According to GGA-PBEsol, magnesium germanium nitride (R3m) (ε_biax = +1.6% in the (0001) plane, all other strains zero) (remark: doubtful: the gap is so narrow that the bands may be crossed or inverted) has a theoretical smallest direct gap of 0.034 eV. Experiment gives MgGeN2 (Pna21) a band gap of 4.28 eV (film, optical transmittance). At the Stillinger-Weber (force field) level, CdZn2Te3 (Cm) (Cm ordering, 44% unlike pairs) shows a lowest optical phonon at the zone centre (negative if imaginary) of 54.22 cm⁻¹. According to MACE-MPA-0 (machine-learned potential), hexagonal Fe3Ge has a volume of 12 Å³/atom. Experimentally, it has a volume of 12.21 Å³/atom (diffraction). At the LDA level, HfTi3Si4 (Pmmm) shows a density of states within about 0.2 eV of the Fermi level of 0.535 states/eV per atom. According to r2SCAN+D3(BJ), NbWS2Se2 (P3m1) has a volume of 20 Å³/atom. At the rigid-ion Morse (force field) level, SnZrSi2O8 (I-4m2) shows a bulk modulus of 235 GPa. According to PET-OMAD-S (machine-learned potential), Nb3Ir (Pm-3n) (-2.4% biaxial strain in the (001) plane) has an energy relative to the unstrained cell of 25.16 meV/atom and a mean in-plane stress, positive in tension of -10.56 GPa. At the GGA-PBE level, ScGaN2 (C2/m) (+3% (001) biaxial strain) shows a lattice constant a of 10.63 Å, a lattice constant b of 3.209 Å, a lattice constant c of 5.293 Å, a density of 5.348 g/cm³, a mean distance to the nearest neighbour of 2.125 Å and a shortest distance from Sc to its first shell of neighbours of 2.134 Å. At the LDA level, Ba2TiPbO6 (Fm-3m) shows a bulk modulus of 160 GPa. According to GFN1-xTB (tight binding), rocksalt indium phosphide (Fm-3m) has a volume of 20 Å³/atom. Experimentally, InP (F-43m) has a volume of 25.41 Å³/atom (diffraction). At the GGA-PBEsol level, Sc2GaN3 (P-3m1) (-1.5% biaxial strain in the (0001) plane) shows a theoretical band gap of 0.8 eV. At the GGA-PBEsol level, silica (Ima2) ([100] axis strained uniaxially by +1.5%) shows a lattice constant c of 5.135 Å, a density of 1.825 g/cm³, a mean distance to the nearest neighbour of 1.616 Å, a shortest distance from O to its first shell of neighbours of 1.610 Å and a longest distance from O to its first shell of neighbours of 1.626 Å. Experiment gives unstrained SiO2 (tridymite, orthorhombic) a density of 2.27 g/cm³. According to EAM (force field), D022 TaAl3 (I4/mmm) (-1% uniaxial strain along [110]) has a volume of 17 Å³/atom. In experiments on unstrained TaAl3 (I4/mmm), the volume is 15.75 Å³/atom (293 K, diffraction). At the PBE+D3(BJ) level, AlB3N2P2 (P3m1) (1 GPa) shows a volume of 10 Å³/atom. According to HSE06@PBE, InGaO3 (R-3) has a theoretical smallest direct gap of 3.480 eV. Measurements on InGaO3 (β-Ga2O3 type, C2/m) find a band gap of 3.3 eV (approximate). At the GGA-PBEsol level, nickel (Fd-3m) (4.5 GPa) shows a density of states within about 0.2 eV of the Fermi level of 2.049 states/eV per atom, a spin polarisation near the Fermi level of -61.28 %, a largest spin moment on one atom of 0.516 μB and an enthalpy relative to the hcp structure of 235.0 meV/atom. When Ni (Fm-3m) at ambient pressure is measured, the ordered moment is 0.62 μB (for Ni, neutron scattering). At the GGA-PBE level, TiSnSi2O8 (Pm) shows a volume of 10 Å³/atom. At the GGA-PBE level, NbTi2VSi4 (Pmmm) shows a density of states within about 0.2 eV of the Fermi level of 0.616 states/eV per atom. At the r2SCAN+rVV10 level, InGa3Sb4 (Amm2) (remark: doubtful: it includes the strain energy of another functional's geometry) shows a formation energy of -0.2 eV/atom. According to r2SCAN+rVV10, Mg2ZnCl6 (C2/m) (+2% (100) biaxial strain) has a theoretical band gap of 5.3 eV. At the Stillinger-Weber (force field) level, CdHgS2 (Cm) ([100] axis strained uniaxially by -0.5%) shows an energy relative to the unstrained cell of 0.175 meV/atom and a uniaxial stress, positive in tension of -0.435 GPa. At the rigid-ion Morse (force field) level, Ba2TiSnO6 (P4/mmm) shows a volume of 13 Å³/atom. At the SevenNet-l3i5 (machine-learned potential) level, Ag2Sb8O21 (C2/m) (remark: without LO-TO splitting) shows a highest zone-center phonon of 883 cm-1. According to LDA, alpha-hafnium ([11-20] axis strained by +2%, remaining dimensions unchanged) has a density of states within about 0.2 eV of the Fermi level of 0.842 states/eV per atom and a mean Fermi velocity of 3.808 10⁵ m/s.